Computed values

crystal  space group  system  theory  result  expt.
tetragonal Y2ScInN4  I-4m2, no. 119  -  PBE  minimum optical phonon frequency ω_min at the Γ point (imaginary modes negative) -60.42 cm-1  -
Ta2N2PI  Pc  -  r²SCAN  mean density of states in a window of roughly ±0.4 eV centred on E_F 0.347 states/eV per atom  -
rhombohedral In4Al4P4Sb3As  R3m, no. 160  (0001) biaxial strain, ε = -1%  PBE  perpendicular strain ε_⊥ along the (0001) normal 0.531 %  -
W2MoO9  P-3m1  -  HSE06@PBE  calculated min. direct gap 2.154 eV  -
rhombohedral Ho2Fe17C3  R-3m, no. 166  -  PBE  atomic volume 12.1 A^3/atom  -
Sb2S3  -  nanosheet  SCAN  CBM depth below vacuum 4.27 eV  -
2H graphite (C)  -  (0001) biaxial strain, ε = +3%  GFN1-xTB (tight binding)  E_strain 66.05 meV/atom; average in-plane stress (σ_xx + σ_yy)/2 (tensile > 0) 38.66 GPa  -
monoclinic HfZrSe4  P2_1/m, no. 11  -2% uniaxial strain parallel to [100]  r²SCAN  calculated min. direct gap 1.057 eV  -
trigonal ZrTe2  P-3m1, no. 164  under an applied pressure of 2 GPa  PBE+D3(BJ)  atomic volume 27.0 A^3/atom  -
ZrSn2S6  -  nanosheet  LDA  CBM depth below vacuum 5.98 eV  -
tetragonal BaSrZrSnO6  P4/nmm, no. 129  -  PBEsol  atomic volume 14.1 A^3/atom  -
hexagonal CdS  P-6m2, no. 187  -  PBE+D3(BJ)  ΔE_f -0.41 eV per atom  CdS (P63mc): formation enthalpy = -150 kJ/mol (298 K, thermochemical tables)